Simulation summary

When ZrTiO4 (Pmn21) is calculated with r2SCAN meta-GGA, the V/N is 11.7 Å^3/atom.
When Mo3WS8 (Pmm2) is calculated with PBE+D3(BJ), the hole effective mass mh* harmonically averaged over directions is 0.714 m0, the Hill-averaged shear modulus GH is 46.70 GPa, the Young's modulus (Voigt–Reuss–Hill average) is 112.5 GPa and the ν_VRH is 0.204.
When NbLaO4 (Cmmm) (under 1.5 GPa) is calculated with DFT (PBEsol), the conduction-band effective mass is 0.76 m0.
In experiments on NbN (Fm-3m), the bulk modulus is 292 GPa (single crystal, from measured single-crystal elastic constants). When delta-NbN is calculated with DFT-LDA, the bulk modulus B is 346 GPa.
Experimentally, Hf0.5Zr0.5O2 (ferroelectric orthorhombic, Pca21) has a static permittivity of 40 (film, 10 nm, C-V measurement). We ran DFT (PBEsol) on HfZrO4 (Cmmm) and found that its static dielectric constant ε0 is 30.3.
Experimentally, MoC (simple hexagonal, P-6m2) has a formation enthalpy of -8.4 kJ/mol (298 K). We ran MACE-MPA-0 (machine-learned potential) on rock-salt MoC and found that its E_form is 0.17 eV per atom.
When Ti2ZrHfO8 (Imm2) ((001) biaxial strain, ε = +1.6%) is calculated with DFT (PBEsol) (remark: doubtful), the conduction-band effective mass is 1.27 m0.
When monoclinic HfO2 (P21/c) ((100) biaxial strain, ε = -1%) is calculated with DFT (PBE), the strain energy is 3.206 meV per atom and the ⟨σ∥⟩ (tension positive) is -4.188 GPa.
We ran HSE06 hybrid DFT on ZnHg3Te4 (P-4m2) ((001) biaxial strain, ε = +1.2%) and found that its calculated band gap is 0.26 eV.
We ran DFT (PBE) on Zr2HfSiO8 (I-4) (under 10 GPa) and found that its hole effective mass mh* harmonically averaged over directions is 2.051 m0.
We ran DFT (PBEsol) on Pd2TeSe3 (P21) (-0.75% biaxial strain in the (010) plane) and found that its lattice parameter a is 6.220 Å, its unit-cell edge length b is 6.313 Å, its unit-cell parameter c is 6.232 Å, its crystallographic density Dx is 7.837 g/cc, its mean nearest-neighbour (NN) spacing is 2.557 Å and its shortest bond length from Pd to its first coordination sphere is 2.526 Å.
We ran DFT (PBE) on Nb2Zr3O10 (R-3m) (at 2 GPa) (remark: doubtful) and found that its electronic DOS in a window of about ±0.4 eV centered on the Fermi energy is 0.497 states/eV per atom.